DFT results

- tetragonal AgAlTe2 (silver aluminium telluride) (I-42d): PBE0 calculated band gap 2.72 eV; vs experiment: band gap = 2.35 eV
- wurtzite BeO (P63mc): HSE06+D3 calculated band gap 9.89 eV; vs experiment: band gap = 10.6 eV
- chalcopyrite zinc tin diphosphide: HSE06 calculated band gap 1.69 eV; vs experiment: band gap = 1.45 eV (chalcopyrite)
- chalcopyrite zinc germanium diarsenide: rev-vdW-DF2 calculated band gap 0.00 eV; vs experiment: band gap = 1.15 eV
- monoclinic CdGe2Na2Se6 (Cc): PBE0 calculated band gap 3.13 eV
- perovskite neodymium scandium oxide, structure relaxed at the r²SCAN level: LC-ωPBE (remark: 4f levels left out) calculated band gap 11.71 eV; vs experiment: NdScO3 (Pnma): band gap = 5.52 eV (film, ellipsometry)
- monoclinic CsBi4Te6 (caesium bismuth telluride) (C2/m): HSE06 calculated band gap 0.81 eV; vs experiment: band gap = 0.1 eV (powder, 295 K, infrared diffuse reflectance)
- monoclinic CrCl3 (chromium trichloride) (C2/m), at the r2SCAN+U+rVV10 geometry: PBEsol with ACBN0's U's calculated band gap 1.98 eV; vs experiment: optical gap = 3.1 eV (monoclinic layered, optical transmission)
- alpha-quartz-type GaAsO4 (P3121): PBE0 calculated band gap 6.20 eV
- KCl (muriate of potash): HSEsol calculated band gap 6.45 eV; vs experiment: band gap = 8.7 eV (single crystal, direct)
- tetragonal GeLi2PbS4 (I-42m), structure relaxed at the r²SCAN level: LC-ωPBE calculated band gap 7.59 eV; vs experiment: band gap = 2.41 eV
- monoclinic I6Pb5S2 (C2/m), based on the r²SCAN-rVV10 crystal structure: HISS calculated band gap 2.68 eV; vs experiment: optical gap = 2.0 eV (approximate value, reflection spectra)
- orthorhombic Os2Si3 (osmium sesquisilicide) (Pbcn): PBE0 calculated band gap 2.13 eV; vs experiment: band gap = 2.3 eV (direct, approximate)
- Pb2NbO2(SeO3)2Cl (P21): r2SCANh calculated band gap 3.51 eV; vs experiment: Pb2NbO2(SeO3)2Cl (monoclinic): band gap = 3.67 eV
- chalcopyrite cadmium silicon diarsenide: LDA calculated band gap 0.65 eV; vs experiment: band gap = 1.51 eV (chalcopyrite)
- GdFeO3 (Pnma): r2SCAN+rVV10 calculated band gap 1.66 eV; vs experiment: band gap = 2.18 eV (powder, UV-vis diffuse reflectance)